Simulation summary

When GeRu (B20 cubic, P213) at ambient pressure is measured, the band gap is 0.15 eV (ceramic, electrical resistivity). According to HSE06@PBE, FeSi-type GeRu (pressurized to 2 GPa) (remark: doubtful: the step to a band edge, which was taken from another method's bands, may not hold here) has a theoretical lowest direct band-gap energy E_dir of 0.350 eV.
According to GFN1-xTB (tight binding), trigonal ordered MoS1.5Se0.5 (space group P3m1) ([1-100] axis strained by +3.6%, remaining dimensions unchanged) (remark: doubtful: it relaxed to a cell whose proportions differ from the given one's by over 8%) has a theoretical lowest direct band-gap energy E_dir of 0.764 eV.
At the hybrid DFT (HSE06) level, tetragonal BiLiOS (space group P4/nmm) shows a theoretical lowest direct band-gap energy E_dir of 2.424 eV.
According to PBE0@PBE, tetragonal HfO4Sn (space group I41/a) has a theoretical lowest direct band-gap energy E_dir of 5.548 eV.
In experiments on unstrained W0.5Mo0.5Se2 (alloy, P63/mmc), the smallest direct gap is 1.6 eV (80 K, reflectance). According to GW (G0W0@PBE), hexagonal ordered W0.5Mo0.5Se2 (space group P-6m2) (-1.2% biaxial strain parallel to (0001)) has a theoretical lowest direct band-gap energy E_dir of 1.891 eV.
According to DFT (PBE), rhombohedral GaInMgO4 (space group R3m) has a theoretical lowest direct band-gap energy E_dir of 2.047 eV.
At the HSE06@PBE level, rhombohedral CaClNSr (space group R3m) (+1.2% biaxial strain parallel to (0001)) shows a theoretical lowest direct band-gap energy E_dir of 3.389 eV.
According to r2SCAN+rVV10, monoclinic Cd5HgS3Se3 (space group Cm) (+3% biaxial strain parallel to (001)) has a theoretical lowest direct band-gap energy E_dir of 0.814 eV.
According to HSE06@PBE, Ga2AlAs3 (space group Cm) (-1.5% uniaxial strain along [100], other dimensions held) has a theoretical lowest direct band-gap energy E_dir of 1.207 eV.
At the DFT (r2SCAN) level, tetragonal MgNbO6Ta (space group P-421m) shows a theoretical lowest direct band-gap energy E_dir of 2.871 eV.
Measurements on AlN (F-43m) find a smallest direct gap of 5.93 eV (film, spectroscopic ellipsometry). According to revPBE, hexagonal aluminium nitride (space group P63/mmc) (NiAs-type before relaxation) has a theoretical lowest direct band-gap energy E_dir of 4.859 eV.
According to DFT (r2SCAN), CaFe2O4-type CaCo2O4 (+1% strain applied along the [100] axis) has a theoretical lowest direct band-gap energy E_dir of 1.229 eV.
According to AM05, ScLaBiAlO6 (space group R3) has a theoretical lowest direct band-gap energy E_dir of 2.978 eV.
Experimentally, unstrained Si3N4 (cubic spinel, Fd-3m) has a band gap of 4.8 eV (powder, soft X-ray absorption and emission spectroscopy). At the DFT (PBEsol) level, beta-trisilicon tetranitride (+2.4% strain applied along the [1-100] axis) shows a theoretical lowest direct band-gap energy E_dir of 4.282 eV.
At the DFT-LDA level, MgZnSn4O10 (space group Amm2) shows a theoretical lowest direct band-gap energy E_dir of 1.393 eV.
According to HSE06@PBE, rhombohedral ordered Sn1.5Ge1.5N4 (space group R3) (-2.4% biaxial strain parallel to (0001)) has a theoretical lowest direct band-gap energy E_dir of 2.115 eV.
At the DFT (PBE) level, trigonal Ga2N3Sc (space group P3m1) shows a theoretical lowest direct band-gap energy E_dir of 2.304 eV.
According to HSE06+D3(BJ), rhombohedral ordered Ga0.5Al1.5S3 (space group R3) (-0.8% biaxial strain parallel to (0001)) has a theoretical lowest direct band-gap energy E_dir of 3.032 eV.
As measured, ZrO2 (tetragonal, P42/nmc) has a smallest direct gap of 5.87 eV (film, nanostructure, 5 nm layers in Al2O3 nanolaminate, Al2O3 absorption subtracted, optical transmission and reflection). At the HSE06@PBE level, ZrO2 (space group P42/nmc) (+2% biaxial strain in the (001) plane, other dimensions held) shows a theoretical lowest direct band-gap energy E_dir of 5.862 eV.
According to revPBE, Y2Sc5GaN8 (space group P4/mmm) has a theoretical lowest direct band-gap energy E_dir of 0.164 eV.
According to DFT (PBE), tetragonal ordered Sc0.8Ga0.2N (space group I4/mmm) (at the lattice parameters of Sc4InN5) has a theoretical lowest direct band-gap energy E_dir of 0.227 eV.
According to DFT (r2SCAN), rhombohedral Al6GaN7 (space group R3m) (-0.5% biaxial strain parallel to (0001)) has a theoretical lowest direct band-gap energy E_dir of 3.854 eV.
Experiment gives Ga2S3 (monoclinic, Cc) a band gap of 3.05 eV (single crystal, 300 K, thermoreflectance). At the hybrid DFT (HSE06) level, rhombohedral digallium trisulfide (space group R-3c) shows a theoretical lowest direct band-gap energy E_dir of 1.493 eV.
Experiment gives MgTe (P63mc) a band gap of 3.49 eV (β, wurtzite, direct). At the hybrid DFT (HSE06) level, wurtzite magnesium telluride shows a theoretical lowest direct band-gap energy E_dir of 3.135 eV.